DFT results

crystal; space group; method; remark; orientationally averaged electronic relative permittivity εr,∞; lattice thermal conductivity at 300 K, averaged over x, y and z [W/m-K]; κL (⊥ c, 300 K) [W/m-K]; lattice thermal conductivity in the c direction at 300 K [W/m-K]; average lattice thermal conductivity of the isotopically pure crystal at 300 K [W/m-K]; directionally averaged long-wavelength refractive index; experiment
InGa₄N₅; R3m; PBEsol; doubtful; 6.919; 76.38; 93.28; 42.59; 87.89; 2.631; InGa4N5 (alloy, P63mc): thermal conductivity = 4.7 W/(m K) (film, doped, 125 nm, along c, 295 K, time-domain thermoreflectance)